Calculated properties

| Crystal | Symmetry | Case | Theory | Remark | Result | experimental value |
|---|---|---|---|---|---|---|
| Cu4In3Bi | C2/c | - | r2SCAN meta-GGA | - | mass density 8.755 g/cm³; avg. NN distance r_NN 2.594 Å; unit-cell parameter a 8.439 Å; b-axis length 14.43 Å; lattice parameter c 6.556 Å; lattice angle β of the conventional cell 129.9 deg | - |
| C14H8Fe2N6O4S4 | P-1 | at 6 GPa | r²SCAN+D3(BJ) | - | magnetic moment 0.05 Bohr magnetons per atom | - |
| V₆MnCo | Cmmm, no. 65 | at a pressure of 7.5 GPa | DFT (PBEsol) | - | volume 11.6 Å³/atom | - |
| VPO₅ | P4₂/mbc, no. 135 | +2% uniaxial deformation along [001], cell otherwise fixed | HSE06 hybrid DFT | - | calculated electronic band gap 3.35 eV | - |
| BaSr₂Ti₃O₉ | P3̄m1, no. 164 | ε_[112̄0] = +1.6%, uniaxial | DFT (PBEsol) | doubtful: the result may have an error that comes from the set-up or the analysis | effective mass of electrons 0.55 m₀ | - |
| Co₃SiTe₄ | I4̄2m, no. 121 | - | DFT (PBEsol) | - | N(E) within ~0.2 eV of E_F 1.079 states/eV per atom | - |
| Hf₄ZrTiN₄O₆ | Cm, no. 8 | - | r2SCAN meta-GGA | - | shortest N nearest-neighbour distance 2.022 Å; maximum first-shell N–neighbour separation r_max 2.208 Å | - |
| Pb6S5 | C2/m | - | PET-OMat-S (machine-learned potential) | - | volume 28.2 Å³/atom | - |
| S2I | C2/m | - | evGW0@r²SCAN | - | calculated electronic band gap 1.63 eV | - |
| Sr2Sc2O5 | Pbam | at 6 GPa | r2SCAN meta-GGA | - | volume 13.7 Å³/atom | - |
| Hf₄AlC₃ | P6₃/mmc, no. 194 | constrained to the Hf₄InC₃ lattice | HSE06 hybrid DFT | - | calculated electronic band gap 0.00 eV | - |
| Sc₅Sb₄S | I4/mmm, no. 139 | - | PET-OMat-S (machine-learned potential) | - | formation energy per atom -1.07 eV per atom | - |
| Cu₆Pb | R3̄m, no. 166 | - | GFN1-xTB (tight binding) | doubtful: it relaxed to a cell whose proportions differ from the given one's by over 8% | volume 15.9 Å³/atom | - |
| BaLaFeAsO6 | Cm | - | r2SCAN meta-GGA | - | average nearest-neighbor distance at the 6-coordinate As site 1.862 Å | - |
| OF₂ | Fm3̄m, no. 225 | - | vdW-DF3-opt2 | - | calculated electronic band gap 0.00 eV | - |
| TiNb₆In | Amm2, no. 38 | at a pressure of 6 GPa | SevenNet-0 (machine-learned potential) | - | volume 18.0 Å³/atom | - |
| PrPtPdGa | P6₃mc, no. 186 | - | DFT (PBEsol) | - | formation energy per atom -0.87 eV per atom | - |
| Ag₃CuSe₂ | R32, no. 155 | (112̄0)-plane biaxial strain: -1.5% | vdW-DF-C09 | - | volume 20.8 Å³/atom | - |
| LiIrS₂ | P3̄m1, no. 164 | - | r2SCAN meta-GGA | - | elastic stiffness c13 39.35 GPa; elastic stiffness c33 91.50 GPa; elastic stiffness c44 31.57 GPa; polycrystalline Poisson's ratio ν (Hill average) 0.260; longitudinal acoustic velocity (polycrystalline average) 4.564 km s⁻¹; transverse wave speed c_T in a polycrystalline solid 2.598 km s⁻¹ | - |
| C8H7BrO2 | P-1 | at 4 GPa | HSE06+D3(BJ) | doubtful: the cell isn't fully relaxed | calculated lowest direct band-gap energy E_dir 3.101 eV; hole effective mass (harmonic mean over directions) 1.972 m₀ | - |
| Ni3PdPt4Pb4 | Cm | - | SOGGA | - | N(E) within ~0.4 eV of E_F 0.802 states/eV per atom | - |
| YBrClI | P1̄, no. 2 | - | rVV10 | doubtful | effective mass of electrons 1.21 m₀ | - |
| Li₂ZnGeS₄ | I4̄2m, no. 121 | - | DFT (PBEsol) | doubtful | hole effective mass (harmonic mean over directions) 1.310 m₀ | - |
| LiYbO2 | R-3m | - | HSE06 hybrid DFT | - | effective mass of electrons 0.76 m₀ | - |
| K₂TaNbO₆ | Fm3̄m, no. 225 | - | r2SCAN meta-GGA | - | lowest ω_opt(Γ) (< 0 if imaginary) -139.1 cm^-1; mean electronic dielectric constant ε_∞ 5.309; orientationally averaged refractive index in the long-wavelength limit 2.304; Δn (n_e − n_o) 0.000 | KTa0.5Nb0.5O3 (alloy): refractive index 2.275 (film, at 488 nm) |
| Cd₆SSe₂Te₃ | Pmm2, no. 25 | - | r2SCAN meta-GGA | - | incompressibility 46 GPa | - |
| HfPd₃ | Pm3̄m, no. 221 | - | r2SCAN meta-GGA | - | volume 15.7 Å³/atom | HfPd3 (P63/mmc): volume 15.57 Å³/atom (diffraction) |
| Ba₂BiSbO₆ | Cm, no. 8 | - | HSE06 hybrid DFT | - | calculated lowest direct band-gap energy E_dir 1.624 eV; median optical transition energy 7.150 eV | - |
| Ta3Pt2 | I4/mmm | - | MACE-MPA-0 (machine-learned potential) | - | incompressibility 198 GPa | - |
| Co₂Rh₅Pt | I4/mmm, no. 139 | - | MS-PBEl | doubtful: it includes the strain energy of another functional's geometry | formation energy per atom -0.02 eV per atom | - |
| Cs2TeO4 | I4/mmm | - | DFT (PBEsol) | - | calculated electronic band gap 0.94 eV | - |
| C₁₀HgMn₂O₁₀ | P1̄, no. 2 | at a pressure of 4.5 GPa | r²SCAN+rVV10 | doubtful | effective mass of electrons 2.34 m₀ | - |